Task: estimate the r²SCAN+rVV10 result for CaRbI$_{3}$ (space group Pnma).
Answer: shear modulus μ 9 GPa and modulus of elasticity 22 GPa

Task: estimate the Boltzmann equation in PET-MAD, on a structure that the potential relaxed and DFT didn't result for ScBr$_{3}$ (space group R-3c) (temperature: 300).
Answer: directionally averaged lattice contribution to the thermal conductivity at 300 K (MLFF + BTE) 2.38 W/(m·K), κ$_{ph}$ at 300 K along the most thermally conductive direction, from the BTE using a machine learning potential (MLP) 3.05 W/(m·K), lattice thermal conductivity along the least conductive direction at 300 K (BTE, machine-learned potential) 2.05 W/(m·K), lattice thermal conductivity anisotropy ratio κ$_{max}$/κ$_{min}$ at 300 K (BTE, machine-learned potential) 1.48, direction-averaged LTC in the isotopically pure limit at 300 K (MLP-based phonon BTE) 2.40 W/(m·K) and MLIP-predicted mean relative line width of the phonon modes at 300 K from the Peierls-Boltzmann equation 2.42 %

Task: estimate the r²SCANh result for LuDyS$_{3}$ (space group Pnma) (spin polarisation off).
Answer: ΔE$_{f}$ -2.4 eV per atom

Q: What does HSE06+D3 give for In2AsSe (space group P-3m1)?
A: The ΔE$_{f}$ is -0.4 eV per atom.

Task: estimate the Boltzmann equation in r²SCAN result for In$_{4}$S$_{3}$ (space group Pnnm) (temperature: 300).
Answer: average lattice thermal conductivity at 300 K from the Boltzmann transport equation with r2SCAN 0.69 W/(m·K), ⟨Γ/ω⟩ (phonon BTE, r2SCAN, 300 K) 4.77 % and ratio of coherence conductivity κ$_{c}$ to total lattice thermal conductivity κ$_{L}$ at 300 K (BTE with the r2SCAN functional) 21.17 %

Task: estimate the r²SCAN+rVV10 result for Al2 Bi1 Sb1 (space group #160).
Answer: bulk modulus B$_{0}$ 52 GPa

Task: estimate the r²SCAN+U result for V$_{2}$CaO$_{4}$ (space group I4$_{1}$/a) (remark: the magnetic order is undecided).
Answer: largest site-resolved magnetic moment 1.54 Bohr magnetons, saturation magnetic polarisation J$_{s}$ 0.57 T and energetic preference for ferromagnetism over the lowest-lying alternative ordering 0.0 meV per magnetic atom
In experiments on V2CaO4 (antiferromagnetic low-temperature phase, P21/c), the ordered moment is 1.06 μB (for V, neutron powder diffraction).

Q: What does r2SCAN give for monoclinic Ti$_{2}$Nd$_{2}$O$_{7}$ (space group P2$_{1}$) (remark: 4f moments left out)?
A: The net magnetic moment μ is 0.0 μB per atom.

Q: What does r2SCAN give for Sr$_{2}$Te$_{7}$O$_{16}$ (space group P1)?
A: The net magnetic moment μ is 0.0 μB per atom.

Q: What does G₀W₀@r²SCAN give for In$_{2}$Bi$_{2}$Se$_{5}$ (space group P-3m1)?
A: The Fermi-level band narrowing in r2SCAN-based single-shot GW is -5 %, the occupied quasiparticle bandwidth from one-shot GW on r2SCAN is 7.14 eV and the G0W0 quasiparticle weight at the Fermi level (r2SCAN starting point) is 0.72.

Task: estimate the r2SCAN result for Cd$_{2}$CuTlSb$_{2}$Se$_{4}$S$_{2}$ (space group I-42m).
Answer: shear modulus μ 12 GPa and modulus of elasticity 31 GPa

Task: estimate the HSE06 result for LuTaO4 (space group I41md) (remark: without LO-TO splitting).
Answer: ω$_{max}$(Γ) 848 cm^-1